With r²SCAN, we obtain for La$_{3}$NbO$_{7}$ (space group Cmcm) (-1.2% axial strain in the [100] direction) (remark: doubtful) a conduction-band effective mass of 1.47 m_e.
Calculations on CuGaN$_{2}$Rb (space group P$\bar{4}$m2) with PBE+D3(BJ)+SOC yield an electronic density of states near the Fermi level (within about 0.2 eV) of 0.780 states/eV per atom.
Calculations on α-O$_{4}$SZn with HSE06@PBE yield a computed E$_{g}$^dir of 6.250 eV.
Calculations on Co$_{5}$Fe$_{3}$ (space group Pmm2) with MEAM (force field) yield a K$_{0}$ of 217 GPa.
With r²SCAN, we obtain for IrPdSi2 (space group Pmn21) (+1.5% biaxial strain in the (001) plane) a computed energy gap of 0.00 eV.
Calculations on MoNbPt$_{6}$ (space group P$\bar{6}$m2) (-2% axial strain in the [0001] direction) with PBEsol yield an average volume per atom of 15.1 A^3/atom.
With PET-OMAD-S (machine-learned potential), we obtain for AlN$_{6}$Sc$_{2}$Y$_{3}$ (space group P3m1) an elastic stiffness constant C$_{44}$ of 124.0 GPa.
With HSE06@PBE, we obtain for HfO$_{3}$Sr (space group Cmcm) (-1% axial strain in the [100] direction) a computed energy gap of 5.72 eV. In the lab, unstrained HfO3Sr (cubic perovskite, Pm-3m) shows a band gap of 6.1 eV.
Calculations on CrSb$_{2}$ (space group Pnn2) with PBEsol yield an a-axis length of 5.937 Å, a unit-cell parameter b of 6.790 Å, a lattice constant c of 3.245 Å, a mass density of 7.503 g cm⁻³ and a mean NN distance of 2.649 Å. When CrSb2 (loellingite, Pnnm) is measured, the density is 7.25 g/cm³ (80 K).
Calculations on Ca2WN2 (space group C2/m) with PBE yield an electronic density of states near the Fermi level (within about 0.2 eV) of 0.413 states/eV per atom.
With PET-MAD-S 1.6 (machine-learned potential), we obtain for AuNbP$_{2}$ (space group R$\bar{3}$m) (remark: doubtful: it relaxed to a cell whose proportions differ from the given one's by over 8%) an average volume per atom of 17.0 A^3/atom.
Calculations on BiPbSbSn (space group R3m) with PBE yield a mass density of 7.887 g cm⁻³, a mean NN distance of 3.188 Å, an a-axis length of 4.901 Å, a lattice constant c of 19.93 Å and an average distance from the Sb site to its 4 nearest neighbors of 3.187 Å.
Calculations on BaO$_{6}$SrTi$_{2}$ (space group Fm$\bar{3}$m) with PBE (remark: doubtful: it includes the strain energy of another functional's geometry) yield a ΔE$_{f}$ of -3.09 eV/atom.
Calculations on Al$_{2}$InN$_{6}$Sc$_{3}$ (space group P3m1) with SevenNet-0 (machine-learned potential) yield a Hill-averaged shear modulus G$_{H}$ of 53.64 GPa, a Young's modulus (Voigt–Reuss–Hill average) of 143.8 GPa, an elastic stiffness constant C$_{11}$ of 223.1 GPa, an elastic stiffness constant C$_{12}$ of 107.2 GPa, an elastic stiffness constant C$_{13}$ of 118.8 GPa and an elastic stiffness constant C$_{33}$ of 212.8 GPa.
Calculations on Hf3ZrO8 (space group P-4m2) with PBE yield a computed energy gap of 4.50 eV.
With vdW-DF2, we obtain for In$_{2}$NiO$_{6}$Sn (space group P$\bar{6}$m2) (+3.6% (0001) biaxial strain, out-of-plane dimension fixed) a computed energy gap of 0.00 eV.
With HSE06@PBE, we obtain for Li$_{2}$NbO$_{6}$Ta (space group R$\bar{3}$) (+2% (0001) biaxial strain, out-of-plane dimension fixed) a computed E$_{g}$^dir of 4.742 eV.
Calculations on a 2D sheet of ordered W$_{0.5}$Mo$_{0.5}$Se$_{2}$ with PBEsol yield a CBM depth below vacuum of 3.70 eV.
With PET-OMAD-S+D3(BJ) (machine-learned potential), we obtain for MgTe (space group Fm-3m) (+2% uniaxial strain along [111]) an average volume per atom of 24.7 A^3/atom. As measured, unstrained MgTe (P63mc) has a volume of 33.00 Å³/atom (diffraction).
With PBE, we obtain for CaNbO$_{2}$S (space group P4/mmm) a computed energy gap of 0.00 eV.
With r2SCAN+rVV10, we obtain for In$_{6}$Se (space group R$\bar{3}$m) (remark: doubtful: it includes the strain energy of another functional's geometry) a ΔE$_{f}$ of -0.04 eV/atom.
With PBEsol, we obtain for BaO6BrCl (space group Cc) (+2.4% biaxial strain in the (010) plane, other dimensions held) (remark: doubtful) a conduction-band effective mass of 1.95 m_e.
With PET-OMAD-S (machine-learned potential), we obtain for O$_{5}$Ta$_{2}$ (space group Cmmm) (+1% axial strain in the [010] direction) a strain energy per atom of 1.064 meV atom⁻¹ and an applied uniaxial stress (σ > 0 for tension) of 2.470 GPa.
With PBEsol, we obtain for ordered Ga$_{0.5}$Al$_{0.5}$As (space group P3m1) (cell parameters taken from GaAlP$_{2}$) a mean NN distance of 2.361 Å and an average distance from the As site to its 4 nearest neighbors of 2.363 Å.
Calculations on Mg3ZnSe4 (space group R-3m) with PET-OMat-S (machine-learned potential) (remark: without LO-TO splitting) yield a highest phonon wavenumber at q = 0 (without LO–TO splitting) of 320 cm-1.
Calculations on AlLi$_{2}$Pb (space group P4/mmm) with SCAN (remark: doubtful: the k-mesh, or the interpolation on it, may be too coarse) yield an electronic density of states near the Fermi level (within about 0.2 eV) of 0.258 states/eV per atom and an average band velocity magnitude at E$_{F}$ of 9.543 10⁵ m/s.
With PBEsol, we obtain for GaAl2BN4 (space group P3m1) an a-axis length of 3.014 Å, a lattice constant c of 9.763 Å, a mass density of 4.119 g cm⁻³ and a mean NN distance of 1.772 Å.
With vdW-DF-C09, we obtain for SnSiO4 (space group Pmn21) a directionally averaged hole effective mass (harmonic mean) of 1.889 m_e.
With HSE06@PBE, we obtain for AgI$_{3}$Rb$_{2}$ (space group P$\bar{3}$m1) a computed energy gap of 3.46 eV.
With PBEsol, we obtain for CuKN$_{2}$V (space group P$\bar{4}$m2) (+2% axial strain in the [110] direction) an a-axis length of 3.524 Å, a lattice constant c of 6.119 Å, a mass density of 3.970 g cm⁻³, a mean NN distance of 2.141 Å, a minimum first-shell coordination distance d$_{min}$ of V of 1.981 Å and a longest V–neighbour distance in the first coordination sphere of 1.981 Å.
Calculations on a sheet of CdInAlO4 with TPSS yield a computed E$_{g}$^dir of 0.347 eV.
With r²SCAN, we obtain for Cd$_{3}$Y (space group Fm$\bar{3}$m) (remark: without LO-TO splitting) a highest phonon wavenumber at q = 0 (without LO–TO splitting) of 158 cm-1.